Computed values

monoclinic C5H3ClN2O2 (P21/c, no. 14) by r²SCAN+rVV10 => average volume per atom 11.2 Å3/atom; vs experiment: volume 12.15 Å³/atom (293 K, diffraction)
hexagonal CoSi3Y2 (P6/mmm, no. 191) by DFT-r2SCAN => average volume per atom 18.4 Å3/atom
Ba3Sr5Cu6Co2O24 (Cm) by DFT-r2SCAN => average volume per atom 11.8 Å3/atom
monoclinic Bi3HfNbO9 (P21, no. 4) by DFT-r2SCAN => average volume per atom 14.2 Å3/atom